Computed values

[WC] Sr2TiSnO6 (space group I4/m, no. 87): calculated Eg = 3.07 eV
[PET-OMat-S (machine-learned potential)] Ti4MoN5 (space group R-3m), -2% biaxial strain in the (0001) plane: strain energy = 9.933 meV atom⁻¹, half-trace of the in-plane stress tensor (compression negative) = -8.500 GPa
[PET-MAD-S 1.6 (machine-learned potential)] Cs2TiGe3O9 (space group P63/m, no. 176), under biaxial strain of -1.5% in the (0001) plane: average volume per atom = 15.4 Å3/atom [experiment: unstrained Cs2TiGe3O9 (P63/m): volume = 15.46 Å³/atom (diffraction)]
[GGA-PBE] Au2CuSn3 (space group Cmc21, no. 36), under biaxial strain of +2% in the (001) plane: density of states N(E) averaged over approximately EF ± 0.4 eV = 0.386 states/eV per atom, half-trace of the in-plane stress tensor (compression negative) = 2.527 GPa
[GGA-PBE] BaAl2ZrO6 (space group R32, no. 155): direction-averaged hole mass mh (harmonic mean) = 1.097 mₑ
[r²SCAN] AuSn8Sb (space group C222, no. 21), +2.25% (001) biaxial strain, out-of-plane dimension fixed: calculated Eg = 0.00 eV
[GGA-PBEsol] Ag2CuIn (space group P4/mmm), at 16 GPa: cell parameter a = 3.845 Å, c-axis lattice parameter = 3.996 Å, mass per unit volume = 11.07 g cm⁻³, mean distance to the closest neighbouring atom = 2.719 Å, mean distance d_avg of the 12 nearest atoms from the In site = 2.755 Å
[LDA (VWN)] Co3Pd2 (space group C2/m): density of states N(E) averaged over approximately EF ± 0.2 eV = 0.971 states/eV per atom, spin polarisation near the Fermi level = -71.53 %, max. atomic spin moment ms = 1.808 μB